First-principles data

Q: What does DD-RSH-CAM with spin-orbit coupling give for trigonal Bi7Cs3O9Te3 [P-3, no. 147]?
A: The computed lowest direct band-to-band transition energy minus band gap in DD-RSH-CAM is 0.01 eV.

Q: What does HSE06+D3 give for rhombohedral Al8Sc2Mg3Te8S10 [R-3m, no. 166]?
A: The computed direct band gap is 3.15 eV, the computed fundamental gap including spin–orbit effects is 2.69 eV, the ρ is 3.77 g/cm^3 and the energy above the lowest-energy combination of other phases is 47 meV per atom.

Task: estimate the revTPSS result for Ta3BC2 [Cmcm].
Answer: magnetic moment per atom 0.0 Bohr magnetons per atom

Q: What does GGA-PBEsol give for orthorhombic Sn8BePd39Sc7Si [Imm2, no. 44]?
A: The cell volume per atom is 17 Å^3/atom.

Task: estimate the the study of a defect (r2SCAN+rVV10, against HSE06's band edges) result for H at an interstitial site in trigonal CdMg4Te5 [P3m1, no. 156].
Answer: defect formation enthalpy at mid-gap E_F under the growth conditions most favourable to the defect 2.06 eV

Q: What does r²SCAN give for triclinic Hf3Bi2Lu2O12 [P-1, no. 2]?
A: The formation energy is -3.1 eV/atom.

In the lab, GeS (Pnma) shows a band gap of 1.59 eV (single crystal, room-temperature absorption).
Q: What does HSE give for trigonal GeS [P31c, no. 159]?
A: The computed band gap is 0.7 eV.

When WO3 (P21/c) is measured, the band gap is 2.8 eV (n-type).
Task: estimate the HSE result for tetragonal WO3 [I-42d, no. 122].
Answer: computed band gap 4.2 eV

Task: estimate the r²SCAN result for Sr3ZrF10 [Cmcm].
Answer: cell volume per atom 14 Å^3/atom

Task: estimate the r²SCAN result for monoclinic V4Al2O13 [C2/m, no. 12].
Answer: ρ 3.69 g/cm^3, energy above the lowest-energy combination of other phases 35 meV per atom and cohesive energy per atom 5.99 eV/atom

Task: estimate the r²SCAN result for cubic Co2P [Fm-3m, no. 225].
Answer: magnetic moment per atom 0.0 Bohr magnetons per atom

Task: estimate the r²SCAN result for hexagonal Hf8KB18 [P6/mmm, no. 191].
Answer: formation energy -0.9 eV/atom